compound & symmetry & system & theory & remark & volume [Å³/atom] & lab value \\
\hline
tetragonal AuTiZr2N & P4/mmm & - & MACE-MPA-0 (machine-learned potential) & - & 17 & - \\
monoclinic BiSc3SeTe5 & Cm & - & rVV10 & - & 31 & - \\
triclinic GaInSe2I2 & P1 & - & rVV10 & - & 34 & - \\
Cu2GaIn3 & P-4m2 & - & GAM & - & 22 & - \\
monoclinic ZrHfLa2O7 & Cm & at 5 GPa & r²SCAN & - & 13 & - \\
rhombohedral Mg2Cd2S3Te & R3m & - & PET-OMAD-S+D3(BJ) (machine-learned potential) & - & 25 & - \\
trigonal TiBaAs2O8 & P-3 & - & r²SCAN & - & 14 & - \\
rhombohedral Pb3FeSeTe3 & R3m & - & SevenNet-l3i5 (machine-learned potential) & not the ground state & 31 & - \\
hexagonal NiTi6As2 & P-62m & - & r2SCAN+SOC & - & 16 & - \\
orthorhombic GaAgSc & Imm2 & - & PBEsol & - & 18 & - \\
L21 AlCo2Nb & - & -0.8% biaxial strain in the (001) plane & PBEsol & - & 13 & - \\
tetragonal AuAgSb & P4/nmm & - & r²SCAN & - & 21 & - \\
IrNiSn4 & P4/mmm & - & BEEF-vdW & - & 22 & - \\
rhombohedral Li2CsAs & R-3m & - & PBEsol & - & 27 & - \\
tetragonal Ge5Si & I-4m2 & +1.6% biaxial strain in the (001) plane & rSCAN & - & 23 & - \\
trigonal Sn2Cu2ScCa & P-3m1 & - & PBEsol & - & 20 & - \\
monoclinic SnGa & C2/m & - & TM & - & 22 & - \\
trigonal Sc3Te2Se & P-3m1 & - & LDA & - & 22 & - \\
monoclinic TaBiCaBaO6 & Cm & - & PBEsol & - & 15 & - \\
orthorhombic magnesium ditelluride & Pnnm & - & r²SCAN & - & 30 & MgTe2 (Pa-3): volume 28.89 Å³/atom (diffraction) \\
monoclinic Mg3Te2S & Cc & at 1.5 GPa & MACE-MPA-0 (machine-learned potential) & - & 29 & - \\
orthorhombic ordered AlAs0.25Sb0.75 & Pmm2 & - & OFR2 & - & 27 & - \\
orthorhombic CuLi4NCl2 & Immm & - & HISS & - & 15 & - \\
cubic CdCa2TeO6 & Fm-3m & - & mBEEF & - & 14 & - \\